{"compound": "molybdenum diboride (MoB₂)", "space_group": "P6₃/mmc", "method": "PET-OMAD-S (machine-learned potential)", "incompressibility [GPa]": 272, "experiment": "MoB2 (R-3m): bulk modulus = 296 GPa (powder, synchrotron XRD in diamond anvil cell)"}